| Formula | Space group | System | Method | Volume [Å³ per atom] | experiment |
|---|---|---|---|---|---|
| FeCoPdNi | Pmmm | - | PBEsol | 11.8 | - |
| C | Fd-3m | +0.5% biaxial strain in the (001) plane | Tersoff (force field) | 5.7 | unstrained C (Fd-3m): volume = 5.67 Å³/atom (diffraction) |
| MnCr2O4 | Fd-3m | - | PBEsol | 10.4 | volume = 10.72 Å³/atom (diffraction) |
| In | I4/mmm | - | LDA | 24.9 | volume = 26.02 Å³/atom (diffraction) |